Computed values

We ran DFT (PBEsol) on the Cd₂Te₃Zn(0 1 0) surface (space group Imm2) (13.5 Å thick layer) and found that its CBM depth below vacuum is 3.87 eV.
We ran DFT (PBEsol) on the tellurium(IV) oxide(0 1 0) surface (space group P2₁2₁2₁) (9.9 Å thick layer) and found that its E_surf is 0.38 J/m².
When a sheet of CdI2-type magnesium diiodide (space group P-3m1) (number of layers: 3) is calculated with HSE06@PBE, the calculated minimum vertical band gap is 4.867 eV.
When Ga2Al2N3P (space group P3m1) is calculated with PBE+D3(BJ), the DOS within ~0.4 eV of EF is 0.071 states/eV per atom.
When the (11-20) surface of MgZnO2 (space group P3m1) (4.9 Å film) is calculated with PBE+D3 (remark: doubtful: it includes the strain energy of another functional's geometry), the E_surf is 1.50 J/m².
We ran AM05 on thallium tetrachlorozincate (space group P2₁) and found that its calculated band gap is 3.81 eV.
We ran DFT-LDA on indium on the germanium site (In_Ge) in GePt₂Si (space group Pmc2₁) (1 in every 8 substituted) and found that its DOS within ~0.4 eV of EF is 0.242 states/eV per atom.
We ran rev-vdW-DF2 on Ge₂SSe₂Sn₂Te (space group Pm) and found that its excess enthalpy over a mechanical mixture of Pm Sn₂Ge₂Se₃Te and Pm Sn₂Ge₂S₃Te is -2.667 meV per atom and its hole effective mass mh* harmonically averaged over directions is 0.284 m_e.
When the cesium monoxide(11-20) surface (space group R-3m) (12.8 Å thick layer) is calculated with PBE0@PBE, the ionization energy is 3.54 eV.
We ran rev-vdW-DF2 on MoPtSe₃Te (space group P3m1) and found that its DOS within ~0.4 eV of EF is 0.475 states/eV per atom.
We ran r2SCAN meta-GGA on INbSe₈Ta (space group I422) and found that its calculated band gap is 0.00 eV.
We ran PBE+D3(BJ) on gallium on the platinum site (Ga_Pt) (next to 3 Se and 3 Te) in a sheet of Pt₂SSe₂Te (1 in every 8 substituted) and found that its substitutional energy is -0.10 eV.
When the HgMgSe₂(11-20) surface (space group P3m1) (8.5 Å thick layer) is calculated with HSE06@PBE, the calculated band gap is 2.33 eV.
When the titania-B(0 0 1) surface (6.3 Å thick layer) is calculated with r2SCAN meta-GGA, the calculated band gap is 2.97 eV. Experimentally, TiO2 (TiO2 (B), C2/m) has a band gap of 3.0 eV (n-type).
We ran DFT (PBEsol) on aluminum on the silicon site (Al_Si) (site 1 of 4) in Ge₅Si₄Sn (space group Cm) (1 in every 12 substituted) and found that its unit cell dimension a is 13.27 angstrom, its unit cell dimension b is 3.988 angstrom, its c lattice constant is 9.800 angstrom, its average distance from the dopant site to its 4 nearest neighbors is 2.459 angstrom and its lattice volume change on a per-atom basis is 0.629 %.
When InTe (space group P63/mmc) is calculated with HSE06@PBE, the calculated minimum vertical band gap is 0.844 eV. When InTe (P63/mmc) is measured, the band gap is 2.1 eV (film, 1 layer, scanning tunnelling spectroscopy).
When Al₆As₂PSb₃ (space group Pmm2) is calculated with DFT (PBEsol), the hole effective mass mh* harmonically averaged over directions is 0.282 m_e, the G_VRH is 34.06 GPa, the Hill-averaged Young's modulus is 86.58 GPa, the highest Γ-point phonon frequency of the simulation cell is 401.4 cm-1, the excess enthalpy over a mechanical mixture of Pmm2 Al₂AsSb and Pmm2 Al₂PSb is 0.526 meV per atom and the Poisson's ratio (Hill) is 0.271.
When face-centered cubic titanium is calculated with r2SCAN meta-GGA, the DOS within ~0.2 eV of EF is 1.560 states/eV per atom and the mean magnitude of the group velocity on the Fermi surface is 3.495 10⁵ m/s.
When Y substituting for Zr in ZrNbO4 (space group P-4m2) (1 in 4) is calculated with DFT (PBEsol), the substitutional energy is -1.41 eV.
We ran DFT (PBE) on the AlAs₃In₂(11-20) surface (space group P3m1) (8.4 Å thick layer) and found that its calculated band gap is 1.16 eV.
We ran DFT (PBE) on the magnesium metasilicate(1 0 0) surface (space group C2/m) (18.8 Å thick layer) and found that its average distance from each atom to its closest neighbor is 1.717 angstrom, its film thickness measured between the outermost atomic centers is 18.41 angstrom and its minimum distance between any two atoms is 1.605 angstrom.
We ran GFN1-xTB (tight binding) on Ge₈SiSn₃ (space group P31m) and found that its G_VRH is 25.75 GPa, its Hill-averaged Young's modulus is 68.34 GPa, its highest Γ-point phonon frequency of the simulation cell is 288.7 cm-1, its excess enthalpy over a mechanical mixture of P3m1 SnGe₃ and P3m1 SnSi₃ is -24.43 meV per atom, its Poisson's ratio (Hill) is 0.327 and its hardness (Vickers, empirical estimate) is 3.889 GPa.
When magnesium on the silver site (Mg_Ag) in AgIrLa₂Sb₂ (space group R3m) (1 in every 4 substituted) is calculated with PET-OMat-S+D3(BJ) (machine-learned potential), the substitutional energy is 0.58 eV.
When the (001) surface of GaBi (space group P4/nmm) (14.1 Å film) is calculated with DFT (PBE), the WF is 4.26 eV.